DFT results

In2AgAsS2 (I-4m2, #119)
functional: optB88-vdW
enthalpy of formation: -0.4 eV per atom

CdMg4S4Te (I4/m, #87)
functional: r2SCAN meta-GGA
enthalpy of formation: -1.3 eV per atom

Ag2Al2STe3 (P1), P1 order with 42% unlike pairs
functional: SevenNet-0 (machine-learned potential)
V/N: 29 Å³/atom

Fe3CoPdNi (P4mm)
functional: PBEsol+SOC
total magnetic moment per atom: 1.8 μB/atom

strontium palladium zinc germanide Sr2Pd4ZnGe3 (P-4m2, #115)
functional: SevenNet-0 (machine-learned potential)
compression modulus: 83 GPa

MnBGe (P21/m, #11)
functional: HSE06 hybrid DFT
remark: doubtful
calculated E_gap: 0.4 eV

Sc-Ir-Ni-Zn compound Sc4IrNi2Zn (R-3m, #166), uniaxially strained by -1% along [1-100]
functional: r2SCAN meta-GGA
electronic density of states near the Fermi level (within about 0.2 eV): 0.576 states/eV per atom
elastic strain energy: 0.795 meV/atom
stress along the uniaxial loading direction (positive for tension): -1.443 GPa

Co3Al2Se6 (R3), spins up-up-down
functional: DFT (PBEsol)
electronic density of states near the Fermi level (within about 0.4 eV): 0.677 states/eV per atom
degree of spin polarisation around EF: -12.38 %
largest on-site spin moment: 1.557 μB
energy relative to the state initialized with parallel spins: -39.38 meV per Co atom

CdHg2Zn2Se5 (R3m)
functional: r2SCAN+D3(BJ)
remark: doubtful: the gap is so narrow that the bands may be inverted
electron effective mass: 0.04 m_0

Hf-Ru-Ni compound HfRuNi4 (F-43m, #216)
functional: MS1
remark: doubtful: it includes the strain energy of another functional's geometry
enthalpy of formation: -0.3 eV per atom

mercury telluride HgTe (P42/mnm, #136)
functional: TM
V/N: 37 Å³/atom
lab value: HgTe (F-43m): volume 34.01 Å³/atom (diffraction)

C2H6Zn (P21/c, #14), P = 3 GPa
functional: PBEsol+D3(BJ)
calculated E_gap: 4.2 eV

Mg-La-Sm-Cu compound Mg2LaSmCu4 (P-6m2, #187), uniaxially strained by +1% along [0001]
functional: MACE-MPA-0 (machine-learned potential)
V/N: 21 Å³/atom

lead magnesium sulfide Pb3MgS4 (P4/mmm, #123), +3% (001) biaxial strain, out-of-plane dimension fixed
functional: SCAN0
calculated E_gap: 1.9 eV

Zr-Co-Li compound Zr2Co2Li (Immm, #71), uniaxially strained by -2% along [010]
functional: r2SCAN meta-GGA
optical reflectance for 589 nm light: 55.38 %
n at 589 nm: 3.347
Im(ñ) at 589 nm: 3.333
n at 193 nm: 0.848
Im(ñ) at 193 nm: 2.271

Mg-Pt-Ga-Sn compound Mg4Pt2GaSn (P-6m2, #187)
functional: r2SCAN-L
electronic density of states near the Fermi level (within about 0.2 eV): 0.176 states/eV per atom

Ti2Pd2GaSb (Ama2), at 2.5 GPa
functional: SG4
calculated min. direct gap: 0.580 eV

vanadium selenide V3Se (I-42m, #121)
functional: PET-OMAD-S (machine-learned potential)
V/N: 13 Å³/atom

GeSi5 (P-3m1, #164), uniaxial [0001] strain of +2%, laterally clamped
functional: Tersoff (force field)
frequency of the lowest Γ-point optical mode (negative values denote imaginary frequencies): 65.09 cm⁻¹

PbMnZnF6 (P312), on the lattice of BaMnZnF6
functional: HSE06 hybrid DFT
avg. NN distance rNN: 2.139 Å
average Pb-site bond length (6 nearest neighbors): 2.565 Å

niobium sulfide NbS (P-6m2, #187), (10-10) biaxial strain, ε = +2%
functional: BEEF-vdW
V/N: 16 Å³/atom
lab value: unstrained NbS (P-6m2): volume 15.55 Å³/atom (diffraction)

AlB6Sb7 (R3, #146)
functional: HSE06 hybrid DFT
enthalpy of formation: 0.3 eV per atom

barium iridium carbide Ba2IrC6 (Fm-3m, #225)
functional: MACE-MPA-0 (machine-learned potential)
V/N: 13 Å³/atom

scandium manganese silicide ScMnSi (Pnma, #62)
functional: DFT (PBEsol)
electronic density of states near the Fermi level (within about 0.4 eV): 0.836 states/eV per atom
largest on-site spin moment: 1.971 μB